(111)-oriented L12 Cu3Au surface, 4.3 Å film by r²SCAN (remark: doubtful: the k-mesh, or the interpolation on it, may be too coarse) → workfunction 4.96 eV
monoclinic Bi2InSbTe6 (#8) by PBE+D3(BJ) → mass density 7.276 g/cc, mean nearest-neighbour distance 3.012 Å, cell parameter a 20.15 Å, b 4.336 Å, c 7.479 Å, angle between the a and c axes of the conventional cell 97.15 degrees
(100)-oriented tetragonal HgTe surface (#119), 5.9 Å film by GGA-PBE → near-Fermi-level density of states (DOS, window half-width ≈ 0.2 eV) 0.389 states/eV per atom
(11-20)-oriented rhombohedral Mg2AsI surface (#160), 11.0 Å film by HSE06@PBE → calculated VBM–CBM gap 1.96 eV
monoclinic Li4Co3OF8 (#8) by GGA-PBEsol → cell parameter a 9.581 Å, b 2.815 Å, c 11.25 Å
tetragonal ZrHfO4 (#115), scandium dopant on a hafnium site (ScHf), 1 in 4 by GGA-PBE (remark: doubtful) → total magnetization of the cell 0.264 μB, highest spin moment of any atom 0.025 μB
hexagonal TaTe2 (#194), two-dimensional structure, 1 layer by PBE+D3(BJ) → mean nearest-neighbour distance 2.795 Å, distance between the outermost atomic planes 3.679 Å, cell parameter a 3.645 Å
MnP-type MoAs (Pnma), (001) surface, 12.8 Å film by GGA-PBEsol → workfunction 4.66 eV
Ge2SSe (P21/m), sheet, 1 layer by PET-OMat-S (machine-learned potential) (remark: doubtful: it includes the strain energy of another functional's geometry) → ΔEf -0.21 eV/atom
SiO2, (0001)-oriented film, about 7 Å thick, with S for the outermost O by GGA-PBE → electron affinity (EA) 4.21 eV
TaNbC (P3m1), neutral Ta interstitial, 27-atom cell, from the pure elements by r²SCAN → E_f 8.07 eV
Hf4ZrS10, arsenic dopant on a sulfur site (AsS) (site 3 of 3) in a sheet, 5% As by GGA-PBEsol (remark: doubtful) → total magnetization of the cell 0.333 μB, highest spin moment of any atom 0.082 μB
rock-salt HfN (Fm-3m), (001) surface, 4.5 Å film by GGA-PBEsol → workfunction 2.93 eV [expt.: HfN (Fm-3m): work function 3.7 eV]
NaZnF3 (Pm-3m) by SCAN → volume 12.6 Å^3/atom [expt.: NaZnF3 (Pnma): volume 11.72 Å³/atom (293 K, diffraction)]
ZrSnS2Se2 (P2/m) by LDA (VWN) (remark: doubtful) → near-Fermi-level density of states (DOS, window half-width ≈ 0.2 eV) 0.185 states/eV per atom
(100)-oriented orthorhombic Al3P2As surface (#44), 3.9 Å film by PBE+D3 → calculated VBM–CBM gap 2.16 eV
(110)-oriented tetragonal YInN2 surface (#123), 7.2 Å film by PET-OMAD-S (machine-learned potential) → surface energy γ 0.96 J/m^2
2H-WTe2 by HSE06@PBE → calculated VBM–CBM gap 1.17 eV [expt.: WTe2 (1T' monolayer, Pmn21): band gap 0.06 eV (monolayer, film, doped, ARPES)]
(100)-oriented orthorhombic CoAuSi2 surface (#31), 5.3 Å film by GGA-PBE → near-Fermi-level density of states (DOS, window half-width ≈ 0.2 eV) 0.501 states/eV per atom
Tl3As5O9 (P31m), sheet, 2 layers by LDA (remark: doubtful) → workfunction 7.41 eV
NbSiC2 (P3m1), (11-20) surface, 9.7 Å film by GGA-PBEsol (remark: doubtful: it includes the strain energy of another functional's geometry) → surface energy γ 1.91 J/m^2
Al2SeS (P-6m2) by PBE0@PBE → calculated maximum gap around the Fermi energy 2.582 eV, calculated electronic gap between occupied and empty levels 2.582 eV
zinc-blende AlAs (F-43m), (110) surface, 12.2 Å film by HSE06@PBE → calculated VBM–CBM gap 1.72 eV [expt.: bulk AlAs (F-43m): band gap 2.16 eV (approximate)]
hexagonal TiO2 (#180), bromine dopant on an oxygen site (BrO), 5.56% Br by r²SCAN → c 6.237 Å, mean distance between the dopant and its 2 nearest neighbours 2.504 Å, relative change in mean atomic volume 0.443 %